GGA-PBE gives Na2NbO6Ta (P4mm, #99) a volume of 12.7 Å³/atom.

r²SCAN predicts that CoNiPt6Si8 (Cm, #8) has a theoretical band gap of 0.00 eV.

GGA-PBE gives Cr3Mo3Si2 (R32, #155) a density of electronic states g(E) within roughly 0.4 eV on either side of the Fermi level of 0.657 states/eV per atom and a mixing energy relative to Cr3Si and Mo3Si in the Pm-3n structure of 40.63 meV per atom.

r²SCAN predicts that Bi2Ge2S5 (Cm, #8) has a formation enthalpy of -0.28 eV per atom.

GGA-PBEsol predicts that rutile titanium dioxide(101) (P42/mnm, #136) (7.4 Å film) has an ionization potential of 6.50 eV. As measured, TiO2 (P42/mnm) has an ionisation energy of 7.57 eV (single crystal, (001) face, UPS work function plus XPS valence-band edge).

DFT-LDA gives a (010)-oriented surface of GeSe2 (germanium diselenide) (Fdd2, #43) (15.5 Å film) an avg. NN distance r_NN of 2.364 Å, a geometric slab thickness excluding atomic radii of 14.49 Å and a smallest interatomic separation of 2.347 Å.

DFT-LDA predicts that a 2D slab of SSeSn (P3m1, #156) (2 layers) has an ionization potential of 6.37 eV.

HSE06@PBE gives the (11-20) surface of MgBe2As2 (P-3m1) (7.5 Å film) an ionization potential of 5.12 eV.

GGA-PBEsol predicts that MoN2Zr (P-6m2, #187) (remark: without LO-TO splitting) has a highest-frequency Γ mode without LO–TO splitting of 567 cm-1.

GGA-PBEsol predicts that a neutral Ag vacancy (V_Ag) (site 2 of 3) in Ag3Cu3Sn2 (Pm, #6) (32-atom cell) has a density of electronic states g(E) within roughly 0.4 eV on either side of the Fermi level of 0.281 states/eV per atom.

DFT-LDA gives the (100) surface of TaV (Cmmm) (8.0 Å film) (remark: doubtful: it includes the strain energy of another functional's geometry) a surface energy σ of 2.69 J/m².

GFN1-xTB (tight binding) predicts that Al replacing Si (Al_Si) (site 2 of 3) in ordered Ge0.7Si0.3 (Cm, #8) (1 in 9) has a theoretical electronic gap between occupied and empty levels of 0.000 eV.